Computed values

Q: What does HSE give for TiCu₂N₂ (P3̄m1, #164)?
A: The formation energy is -0.40 eV per atom.

Task: estimate the r2SCAN+SOC result for Ag₃K₃SbAs (R3m, #160) (at 1.5 GPa).
Answer: volume 27.8 Å³ per atom

Task: estimate the HSEsol result for PbZnCdO₄ (P2/m, #10).
Answer: computed smallest direct gap 1.288 eV and median energy of the optical transitions 7.451 eV

Q: What does SevenNet-l3i5 (machine-learned potential) give for SnPt₅Sb (P4/mmm, #123)?
A: The bulk modulus is 173 GPa.

Task: estimate the r2SCAN+D3(BJ) result for ordered CuAsSe₀.₅S₀.₅ (Pc, #7).
Answer: volume 17.3 Å³ per atom

Task: estimate the PET-OMAD-S (machine-learned potential) result for GaB₅N₃As₃ (Cm, #8).
Answer: formation energy -0.27 eV per atom

Q: What does PET-MAD-S 1.6 (machine-learned potential) give for Sn₂Nb (P6₄22, #181)?
A: The volume is 20.7 Å³ per atom.
Experiment gives Sn2Nb (Fddd) a volume of 22.19 Å³/atom (diffraction).

Q: What does GGA-PBEsol give for SbAlBP₃ (Imm2, #44)?
A: The volume is 19.6 Å³ per atom.

Q: What does GGA-PBEsol give for Co4AgRu5 (P4/mmm) (+2% uniaxial strain along [100])?
A: The lattice constant c is 18.29 Å, the density is 11.26 g/cm³, the mean distance to the nearest neighbour is 2.523 Å, the shortest distance from Ag to its first shell of neighbours is 2.588 Å, the longest distance from Ag to its first shell of neighbours is 2.865 Å and the mean transverse strain is -0.606 %.

Task: estimate the r²SCAN result for CdZn3Te4 (P-4m2).
Answer: computed band gap 1.53 eV

Q: What does PET-OMat-S (machine-learned potential) give for ScAuAl (P-62c) (+1.6% biaxial strain in the (10-10) plane)?
A: The volume is 19.0 Å³ per atom.

Task: estimate the GW (G0W0 from r2SCAN) result for MnTlAgTe₂ (F222, #22).
Answer: computed band gap 1.42 eV

Q: What does GGA-PBEsol give for InCu₂RhSc₄ (R3̄m, #166) (at 16 GPa)?
A: The density of states within about 0.2 eV of the Fermi level is 0.625 states/eV per atom.

Q: What does HLE17 give for BP (P6₃/mmc, #194) (-0.75% biaxial strain in the (0001) plane)?
A: The hole mass (harmonic mean over directions) is 0.507 m_e.

Task: estimate the r²SCAN result for GdCdAsO (P4/nmm) (-2.4% biaxial strain in the (001) plane, other dimensions held).
Answer: largest spin moment on one atom 6.751 μB, energy relative to the unstrained cell 15.99 meV/atom and mean in-plane stress, positive in tension -5.656 GPa

Q: What does MACE-MPA-0 (machine-learned potential) give for V3MoC4 (I4/mmm)?
A: The transverse speed of sound in a polycrystal is 5.243 km/s and the elastic Debye temperature is 824.8 K.

Task: estimate the PET-OMat-S (machine-learned potential) result for ZnAuCu₃ (C2/c, #15).
Answer: bulk modulus 131 GPa

Task: estimate the LDA result for Ir₂TiWO₈ (Cmm2, #35).
Answer: computed band gap 0.39 eV

Task: estimate the GGA-PBEsol result for U₃O₈ (Cmmm, #65) (+1.5% biaxial strain in the (010) plane) (remark: doubtful).
Answer: density of states within about 0.4 eV of the Fermi level 0.928 states/eV per atom and spin polarisation near the Fermi level 71.05 %

Q: What does HSE give for Cs2H2SSe (P-1) (at 1.5 GPa)?
A: The computed band gap is 3.95 eV.

Task: estimate the PBEsol+SOC result for GaMn₂Ta (P4/mmm, #123) (+1.2% biaxial strain in the (001) plane).
Answer: density of states within about 0.2 eV of the Fermi level 0.697 states/eV per atom, largest spin moment on one atom 1.208 μB and largest orbital moment on one atom, in size 0.038 μB

Q: What does r²SCAN give for Cu₄Ti₃ (I4/mmm, #139) (+1.5% uniaxial strain along [110])?
A: The density of states within about 0.2 eV of the Fermi level is 0.394 states/eV per atom, the spin polarisation near the Fermi level is -7.72 % and the largest spin moment on one atom is 0.375 μB.
Experiment gives unstrained Cu4Ti3 (I4/mmm) an ordered moment of 0.17 μB (single crystal, for Ti, 5 K, single-crystal neutron diffraction).

Q: What does r2SCAN+rVV10 give for TlFe₆Ge (P4/mmm, #123) (remark: doubtful: it includes the strain energy of another functional's geometry)?
A: The formation energy is 0.14 eV per atom.

Task: estimate the MACE-MPA-0 (machine-learned potential) result for In3Ga5P5As3 (Pmm2).
Answer: bulk modulus 69 GPa

Q: What does r²SCAN give for WY₆S₁₂ (R3̄, #148) (-0.8% biaxial strain in the (0001) plane)?
A: The mean electron effective mass is 0.86 electron masses.

Q: What does LDA give for In4BP5 (R3m)?
A: The density of states within about 0.2 eV of the Fermi level is 0.032 states/eV per atom.

Q: What does GGA-PBEsol give for Mg₂SiSe₄ (P3̄m1, #164)?
A: The formation energy is -0.89 eV per atom.

Task: estimate the LAK result for ZnRhCa₂O₆ (C2/m, #12) (at 2.5 GPa).
Answer: largest spin moment on one atom 1.456 μB

Task: estimate the HSE06+D3 result for TiBr2I2 (Cmmm) (+1.8% shear strain between [001] and [100]).
Answer: mean distance to the nearest neighbour 2.553 Å, shortest distance from Ti to its first shell of neighbours 2.394 Å and longest distance from Ti to its first shell of neighbours 2.394 Å

Task: estimate the GGA-PBEsol result for In₄CuNi₂ (R3̄m, #166).
Answer: lowest optical phonon at the zone centre (negative if imaginary) 74.77 cm⁻¹

Q: What does r2SCAN+SOC give for Sr2Pd4As3Sb (P-4m2)?
A: The volume is 20.8 Å³ per atom.

Q: What does LDA give for Pb3GeO5 (P-43m)?
A: The mean electron effective mass is 0.22 electron masses.